SevenNet-l3i5 (machine-learned potential) predicts that rhombohedral Ta2WN3 (space group R32) has a cell volume per atom of 10.5 Å³ per atom.

MACE-MPA-0 (machine-learned potential) predicts that rhombohedral ZnSnO3 (space group R32) ((0001) in-plane biaxial strain of -1%) has a cell volume per atom of 11.7 Å³ per atom.

GGA-PBE predicts that tetragonal HoCoCd2Ga3 (space group P-4m2) ((001) in-plane biaxial strain of -3%) has an out-of-plane strain ε⊥ for the (001) orientation of 3.188 %.

SevenNet-l3i5 (machine-learned potential) gives rhombohedral Mg3ZnO4 (space group R-3m) a G_Hill of 81.63 GPa, a Hill Young's modulus EH of 206.6 GPa, an elastic tensor component C11 of 275.5 GPa, an elastic tensor component C12 of 89.95 GPa, an elastic tensor component C13 of 76.98 GPa and an elastic tensor component C33 of 283.3 GPa.

HSE06@PBE predicts that monoclinic InGaAlP3 (space group Cm) has a calculated smallest valence-to-conduction band gap at the same k-point of 2.250 eV.

GGA-PBE gives rhombohedral AgNiAsBr (space group R3m) (at the lattice parameters of AgNiAsCl) a DOS near EF (about ±0.2 eV) of 0.606 states/eV per atom and a mean carrier speed at the Fermi energy of 3.422 10⁵ m/s.

PET-OMat-S (machine-learned potential) predicts that monoclinic In2GaAl3P6 (space group Cm) (+2% axial strain in the [010] direction) has a cell volume per atom of 22.8 Å³ per atom.

TPSS gives monoclinic HfCl4 (space group P2/c) a calculated bandgap energy of 4.07 eV.

In experiments on PbHfS3 (Pnma), the volume is 23.40 Å³/atom (diffraction). GGA-PBE gives orthorhombic PbHfS3 (space group Pnma) a cell volume per atom of 25.0 Å³ per atom.

HSE gives monoclinic SnGeInSb3Te8 (space group Pm) (at the lattice parameters of SnGeBiSb3Te8) a calculated bandgap energy of 0.00 eV.

GGA-PBEsol gives CrS (space group P63/mmc) (remark: not the ground state) a magnetic moment per atom of 1.17 Bohr magnetons per atom.

vdW-DF gives hexagonal GaBN2 (space group P-62m) an electron effective mass of 0.39 m_0.